Sb₂SSeTe (Cm, #8), two-dimensional structure, 2-layer by r2SCAN+D4 (remark: doubtful) => electron affinity 5.09 eV
NbMo₆ (0001) surface (R3̄m, #166), thickness t = 6.4 Å by DFT (r2SCAN) => density of states within about 0.2 eV of the Fermi level 0.922 states/eV per atom
La₂ZnN₂ (I4/mmm, #139) by BEEF-vdW => density of states within about 0.4 eV of the Fermi level 0.359 states/eV per atom
Cs₂CdGeSO₃ (P1, #1) by hybrid DFT (HSE06) => mean electron mass 0.36 electron masses
Mg₂ZrIr₃ (P2/m, #10), point defect Ti_{Zr}, site fraction 1/8 by r2SCAN+SOC => density of states within about 0.4 eV of the Fermi level 0.310 states/eV per atom
RbK₂Nb₃O₉ (P3m1, #156) by DFT (LDA) (remark: doubtful: it includes the strain energy of another functional's geometry) => energy of formation -2.91 eV per atom
CuBi (Pmma), sheet, 2 layers by r2SCAN+D4+SOC => calculated band gap 0.00 eV [measured: bulk CuBi (phase not stated): band gap = 0 eV (a metal, no gap)]
BiNbO₄ (bismuth orthoniobate) (I4₁/a, #88), (101) facet, thickness t = 9.6 Å by r2SCAN+rVV10 => calculated band gap 3.35 eV [measured: bulk BiNbO4 (phase not stated): band gap = 3.5 eV]
BaNiGe (Pnma), (100) surface, 8.8 Å film by hybrid DFT (HSE06) => calculated band gap 0.00 eV
WMn₂ (P6₃/mmc, #194), point defect Fe_{Mn} (site 1 of 2), site fraction 1/24 by DFT (r2SCAN) => density of states within about 0.4 eV of the Fermi level 1.182 states/eV per atom
TiIrSi (P31m), neutral Ti vacancy, 27-atom cell by r2SCAN+SOC (remark: doubtful: the average over energy may be far from the value at the Fermi level itself, and can even change the other way) => density of states within about 0.4 eV of the Fermi level 0.518 states/eV per atom
WIr2Al8 (Immm) by DFT-PBEsol => energy of formation -0.50 eV per atom
Ti₂ZnO (001) surface (Cmcm, #63), thickness t = 8.2 Å by DFT (r2SCAN) => mean distance to the nearest neighbour 2.177 Å, distance between the film's outermost nuclei 6.797 Å, shortest distance between two atoms 2.061 Å
Sc₅RuPd₄ (110) surface (P4/mmm, #123), thickness t = 4.6 Å by DFT (r2SCAN) => density of states within about 0.2 eV of the Fermi level 0.655 states/eV per atom
ordered Hf₀.₈Zr₀.₂Se₂ (C2/m, #12) by HSE06+D3 => calculated band gap 1.10 eV
1T-HfS2 (P-3m1) by rVV10 => calculated widest gap near the Fermi level 0.982 eV, calculated gap between filled and empty levels 0.982 eV [measured: band gap = 1.99 eV (1T, CdI2-type, 300 K, optical absorption)]